bismuth oxyselenide (Bi2O2Se) (space group I4/mmm) was studied in r²SCAN+rVV10, where its cell volume per atom equals 18.3 Å^3/atom. In the lab, Bi2O2Se (I4/mmm) shows a volume of 18.49 Å³/atom (diffraction).

ordered Mg0.75Zn0.25Se (space group P-43m) was studied in HSE06, where its cell volume per atom equals 25.6 Å^3/atom.

Y2Zn3 (space group Immm) was studied in r2SCAN, where its cell volume per atom equals 21.1 Å^3/atom.

Within r²SCAN+rVV10, ordered Ga0.875Al0.125As (space group F-43m) is found to have a cell volume per atom of 22.5 Å^3/atom.

rhombohedral aluminum carbide was studied in r2SCAN, where its cell volume per atom equals 11.4 Å^3/atom. When it is measured, the volume is 11.42 Å³/atom (diffraction).

Pu2AlSi2 (space group Immm) was studied in r2SCAN, where its cell volume per atom equals 20.6 Å^3/atom.

Within r²SCAN+U, Cr2O3(PO4) (space group P21) is found to have a cell volume per atom of 13.6 Å^3/atom.

Within r²SCANh, zinc-blende GeSi (space group F-43m) is found to have a cell volume per atom of 21.2 Å^3/atom.

Sm3Hg8 (space group R-3m) was studied in r²SCAN+rVV10, where its cell volume per atom equals 23.7 Å^3/atom.

LiGdSn2 (space group Cmcm) was studied in r2SCAN, where its cell volume per atom equals 23.7 Å^3/atom.

ZrMoO5 (space group C2/c) was studied in HSE06, where its cell volume per atom equals 17.4 Å^3/atom.

SrMg2Al2N4 (space group Cm) was studied in r²SCANh, where its cell volume per atom equals 12.2 Å^3/atom.